DFT results

When monoclinic Co2CsO5Rb3 [C2/c, no. 15] is calculated with PBE+U, the formation energy is -1.52 eV/atom.
We ran DFT-PBEsol on tetragonal BiCr4LiO8 [I-4m2, no. 119] and found that its electron effective mass is 0.86 m_e.
We ran GLLB-SC on fluorite-type BaCl2 (uniaxially strained by +1.5% along [001], zero transverse strain) and found that its calculated electronic band gap is 9.65 eV.
When AgF2 [P21/c] is calculated with revPBE (remark: doubtful: it includes the strain energy of another functional's geometry), the formation energy is -1.06 eV/atom. As measured, AgF2 (Pbca) has a formation enthalpy of -370 kJ/mol (298 K).
When orthorhombic AlB3N4 [Imm2, no. 44] is calculated with PBE+D3(BJ), the atomic volume is 9.9 Å3/atom.
When zinc-blende ZnS [F-43m] is calculated with DFT-PBEsol, the density is 4.205 g/cc, the mean nearest-neighbor separation is 2.321 angstrom, the unit-cell parameter a is 5.359 angstrom and the average of the 4 shortest interatomic distances from the Zn site is 2.321 angstrom. In experiments on it, the density is 4 g/cm³ (sphalerite, specific gravity) and a = 5.409 Å (β, 300 K).
We ran DFT-PBEsol on rhombohedral ordered RuGe0.25Si0.75 [R3, no. 146] ((0001)-plane biaxial strain: +1.5%, cell clamped out of plane) and found that its mean nearest-neighbor separation is 2.410 angstrom, its d_min(Si–first shell) is 2.405 angstrom and its first-shell Si bond distance (max.) is 2.990 angstrom.
We ran DFT-HSE06 on orthorhombic Hf2KLaO6 [Pmm2, no. 25] and found that its calculated electronic band gap is 5.16 eV.
When trigonal ordered ZnSe0.5Te0.5 [P3m1, no. 156] is calculated with DFT (LDA), the atomic volume is 24.1 Å3/atom.
When orthorhombic NiRuSiSn [Pmn2_1, no. 31] is calculated with DFT-PBE, the atomic volume is 16.0 Å3/atom.
We ran MACE-MPA-0+D3(BJ) (machine-learned potential) on 3R-S2W [R3m, no. 160] (ε_[0001] = -1%, uniaxial) and found that its atomic volume is 17.5 Å3/atom. Experimentally, unstrained S2W (R3m) has a volume of 17.74 Å³/atom (diffraction).
We ran bond-order (force field) on orthorhombic ordered CdSe0.25Te0.75 [Pmm2, no. 25] and found that its ΔE relative to Pm is -2.99 meV per atom.
We ran PET-MAD-S 1.6 (machine-learned potential) on orthorhombic Bi3Ga2In2P [Pmm2, no. 25] and found that its lowest zone-center optical phonon frequency (negative if imaginary) is 35.38 1/cm.
When hexagonal As4Co6Sr [P-6m2, no. 187] is calculated with DFT-PBE, the magnetic moment is 0.04 μB/atom.
When monoclinic MnSbTe3 [C2/m, no. 12] is calculated with SevenNet-0 (machine-learned potential) (remark: doubtful: it includes the strain energy of another functional's geometry), the formation energy is -0.11 eV/atom.
We ran DFT-PBE on orthorhombic perovskite LaO3Sc and found that its electron effective mass is 1.33 m_e.
When monoclinic AlLuNb2O8 [Cm, no. 8] is calculated with DFT-r2SCAN, the electron effective mass is 1.25 m_e.
When rhombohedral NiPt [R-3m, no. 166] is calculated with DFT-PBE, the magnetic moment is 0.51 μB/atom. In the lab, Ni0.5Pt0.5 (alloy, Fm-3m) shows a saturation moment per atom of 0.22 μB (average moment per atom).
When CuGeO2 [P4/nmm] is calculated with DFT (LDA), the electronic density of states near the Fermi level (within about 0.2 eV) is 0.310 states/eV per atom.
When L12 FePd3 ((110)-plane biaxial strain: +2.4%, cell clamped out of plane) is calculated with DFT-PBEsol, the mean nearest-neighbor separation is 2.705 angstrom, the d_min(Fe–first shell) is 2.705 angstrom and the first-shell Fe bond distance (max.) is 2.770 angstrom.
We ran DFT-r2SCAN on orthorhombic ordered NaTa0.5Nb0.5O3 [Pmm2, no. 25] (remark: doubtful) and found that its harmonic average of the effective mass of holes over crystal directions is 1.590 m_e.
When trigonal Co2GeNi2Ti [P3m1, no. 156] (at a pressure of 5 GPa) is calculated with DFT-PBEsol, the electronic density of states near the Fermi level (within about 0.2 eV) is 0.704 states/eV per atom.
We ran PBE+D3(BJ) on trigonal ordered AlSe0.75S0.25 [P3m1, no. 156] (under biaxial strain of -1.5% in the (0001) plane) and found that its lowest zone-center optical phonon frequency (negative if imaginary) is 21.28 1/cm and its relative permittivity ε_r (electronic contribution, averaged over directions) is 6.730.
We ran PBE+D3(BJ) on CuPt-ordered In0.5Ga0.5P [R3m, no. 160] and found that its atomic volume is 23.3 Å3/atom.
We ran DFT-PBE on tetragonal ordered W0.75Mo0.25O3 [P4, no. 75] ((001)-plane biaxial strain: +1.5%, cell clamped out of plane) and found that its mean nearest-neighbor separation is 1.829 angstrom, its d_min(Mo–first shell) is 1.723 angstrom and its first-shell Mo bond distance (max.) is 1.918 angstrom.
We ran DFT-PBE on orthorhombic ordered PtGe0.5Si0.5 [Pmn2_1, no. 31] (under biaxial strain of -1% in the (010) plane) and found that its unit-cell parameter a is 3.616 angstrom, its b lattice parameter is 5.867 angstrom, its lattice parameter c is 6.032 angstrom, its density is 12.74 g/cc, its mean nearest-neighbor separation is 2.488 angstrom and its d_min(Ge–first shell) is 2.531 angstrom.
When orthorhombic O4VW [Cmmm, no. 65] (magnetic moments reversed on every other (010) plane) is calculated with vdW-DF2, the electronic density of states near the Fermi level (within about 0.4 eV) is 0.575 states/eV per atom, the max. atomic spin moment m_s is 1.745 μB and the relative energy vs. FM start is 38.60 meV per V atom.
We ran DFT (LDA) on monoclinic BiBr [C2/m, no. 12] and found that its electron effective mass is 0.15 m_e.
We ran DFT-PBEsol on rhombohedral Bi2PbSi [R3m, no. 160] and found that its unit-cell parameter a is 4.863 angstrom, its lattice parameter c is 19.73 angstrom, its density is 8.051 g/cc and its mean nearest-neighbor separation is 2.873 angstrom.
We ran DFT-PBE on orthorhombic GaO4P [Pmc2_1, no. 26] and found that its density is 4.703 g/cc, its mean nearest-neighbor separation is 1.759 angstrom, its unit-cell parameter a is 2.758 angstrom, its b lattice parameter is 4.586 angstrom, its lattice parameter c is 9.196 angstrom and its average of the 6 shortest interatomic distances from the P site is 1.759 angstrom. Experimentally, GaO4P (α-quartz homeotype, P3121) has a density of 3.57 g/cm³ (single crystal, 298 K).
When tetragonal CdSeSnTe [P4/mmm, no. 123] is calculated with DFT-r2SCAN, the electronic density of states near the Fermi level (within about 0.2 eV) is 0.178 states/eV per atom and the average electron speed at the Fermi level is 7.425 10⁵ m/s.
We ran PBEsol+U on tetragonal O2Ti [P4_2/nmc, no. 137] (at a pressure of 4 GPa) (remark: doubtful) and found that its harmonic average of the effective mass of holes over crystal directions is 1.179 m_e. When O2Ti (anatase, I41/amd) at ambient pressure is measured, the hole mass is 0.8 m_e.